Ba3Fe4Ge16 (space group I4/mmm, tetragonal) by GGA-PBE => energy of formation -0.18 eV per atom
ordered Ge0.375Si0.625 (space group Cm, monoclinic), uniaxially strained by +1.5% along [100] by Tersoff (force field) => volume 21.1 Å³ per atom
24R-silicon carbide (space group R3m, rhombohedral), +4.5% shear, axes [1-100] and [0001] by GGA-PBE => energy relative to the unstrained cell 10.62 meV/atom, shear stress 7.159 GPa
YLuO3 (space group P3m1, trigonal), under biaxial strain of +2% in the (11-20) plane by HSE06@PBE => theoretical smallest direct gap 5.729 eV
CdPbTe2 (space group P3m1, trigonal) by revPBE => volume 43.7 Å³ per atom
SrCaSn2O6 (space group P4/mmm) by SevenNet-l3i5 (machine-learned potential) => lowest optical phonon at the zone centre (negative if imaginary) -127.9 cm⁻¹
NbSiC2 (space group P3m1, trigonal) by PET-OMat-S (machine-learned potential) => shear modulus (Hill average) 58.47 GPa, Young's modulus (Hill average) 158.8 GPa, elastic constant C11 317.8 GPa, elastic constant C12 100.4 GPa, elastic constant C13 116.0 GPa, elastic constant C33 383.6 GPa
ZnAl (space group Pm-3m, cubic), fixed ZnRh cell by PET-OMat-S (machine-learned potential) => elastic constant C11 108.3 GPa, elastic constant C12 140.7 GPa, elastic constant C44 41.07 GPa
InGaAlAs3 (space group P3m1) by GGA-PBEsol => volume 24.6 Å³ per atom
In2AuSb3 (space group P-3m1) by PET-MAD-S 1.6 (machine-learned potential) => volume 26.7 Å³ per atom
VAl2 (space group P6/mmm, hexagonal) by MACE-MPA-0 (machine-learned potential) (remark: without LO-TO splitting) => top optical phonon 379 cm⁻¹
ordered Sc2Se1.5Te1.5 (space group C2, monoclinic), +1.2% shear, axes [010] and [001] by GGA-PBEsol => energy relative to the unstrained cell 0.305 meV/atom, shear stress 0.321 GPa
ordered Si2.5Ge0.5C2 (space group P3m1, trigonal) by DFT-LDA (remark: doubtful: it includes the strain energy of another functional's geometry) => energy of formation 0.01 eV per atom
ZrWSn2Se4S4 (space group C2/m, monoclinic), under biaxial strain of +1.5% in the (100) plane by DFT-LDA => volume 24.0 Å³ per atom
boron nitride (BN) (space group P-6m2, hexagonal), under biaxial strain of +1.5% in the (0001) plane by GFN1-xTB (tight binding) => volume 9.5 Å³ per atom [lab value: unstrained BN (F-43m): volume = 5.91 Å³/atom (diffraction)]
Zn2As3I (space group C2/c, monoclinic), uniaxial [010] strain of +1.5%, laterally clamped by HSE06@PBE => theoretical smallest direct gap 1.867 eV
NbVN2 (space group Pmm2) by GGA-PBEsol => lowest optical phonon at the zone centre (negative if imaginary) 263.8 cm⁻¹
ordered W0.5Mo0.5N (space group P3m1, trigonal), under biaxial strain of +0.75% in the (0001) plane by DFT-LDA (remark: doubtful) => energy relative to the unstrained cell 2.420 meV/atom
Pt3Hg (space group Pm-3m, cubic), under biaxial strain of +0.8% in the (111) plane by GGA-PBEsol => volume 16.2 Å³ per atom
CdHgBr4, sheet, +3.2% uniaxial strain in its plane, at right angles to a shortest lattice vector, other dimensions held by GGA-PBE => electron affinity 4.99 eV
CrWN2 (space group Pmm2, orthorhombic), +4.5% shear, axes [010] and [001] by PET-OMAD-S (machine-learned potential) => energy relative to the unstrained cell 9.444 meV/atom, shear stress 7.851 GPa
MnGaS2I (space group P2/m, monoclinic), fixed MnGaSe2I cell by r²SCAN => mean distance to the nearest neighbour 2.566 Å, mean distance from the S site to its 3 nearest neighbours 2.472 Å
NiSb3 (space group Im-3, cubic) by optB86b-vdW => density of states within about 0.4 eV of the Fermi level 0.526 states/eV per atom
W3Ge2Si4 (space group Cm, monoclinic), under biaxial strain of +2.25% in the (100) plane by optB86b-vdW (remark: doubtful) => density of states within about 0.2 eV of the Fermi level 0.141 states/eV per atom
wurtzite InSb (space group P63mc), +1.2% biaxial strain in the (11-20) plane by PET-OMAD-S+D3(BJ) (machine-learned potential) => energy relative to the unstrained cell 2.105 meV/atom, mean in-plane stress, positive in tension 0.881 GPa
NaLuTi2O6 (space group Amm2, orthorhombic) by GGA-PBE (remark: without LO-TO splitting) => top optical phonon 771 cm⁻¹
InGe2SbS5, isolated sheet, +2.4% equibiaxial in-plane strain by r²SCAN => mean electron mass 0.30 electron masses
bcc aluminum by vdW-DF-cx => theoretical band gap 0.00 eV [lab value: Al (phase not stated): band gap = 0 eV (a metal, no gap)]
LiPd2Sn2 (space group P4/nmm, tetragonal) by SevenNet-0 (machine-learned potential) => lowest optical phonon at the zone centre (negative if imaginary) -48.88 cm⁻¹
Fe7NiB4 (space group Amm2, orthorhombic), at 2.5 GPa by GGA-PBE => density of states within about 0.4 eV of the Fermi level 0.757 states/eV per atom, spin polarisation near the Fermi level -17.27 %, largest spin moment on one atom 2.022 μB
α-cristobalite silicon dioxide (space group P41212, tetragonal) by MACE-MPA-0+D3(BJ) (machine-learned potential) => energy of formation -2.99 eV per atom [lab value: formation enthalpy = -909.5 kJ/mol (α-cristobalite, 298 K)]
NaMg4Sc (space group F-43m, cubic), uniaxially strained by +2.4% along [111] by GGA-PBEsol => density of states within about 0.2 eV of the Fermi level 0.880 states/eV per atom, energy relative to the unstrained cell 3.112 meV/atom, uniaxial stress, positive in tension 1.637 GPa